With vdW-DF3-opt2, we obtain for LaRu4Sb12 in Im-3 an elastic constant C33 of 197 GPa, an elastic constant C44 of 39.6 GPa and an elastic constant C66 of 39.6 GPa. With SCAN, we obtain for rocksalt strontium selenide in Fm-3m an elastic constant C33 of 111 GPa, an elastic constant C44 of 23.3 GPa and an elastic constant C66 of 23.3 GPa. Experiment gives KI (Fm-3m) a C44 of 3.64 GPa (ultrasonic pulse technique). With revTPSS, we obtain for B1 potassium iodide an elastic constant C33 of 24.3 GPa, an elastic constant C44 of 3.6 GPa and an elastic constant C66 of 3.6 GPa. As measured, NiAl (Pm-3m) has a C44 of 116.8 GPa (single crystal). With r2SCAN meta-GGA, we obtain for CsCl-type nickel monoaluminide an elastic constant C33 of 234 GPa, an elastic constant C44 of 134 GPa and an elastic constant C66 of 134 GPa.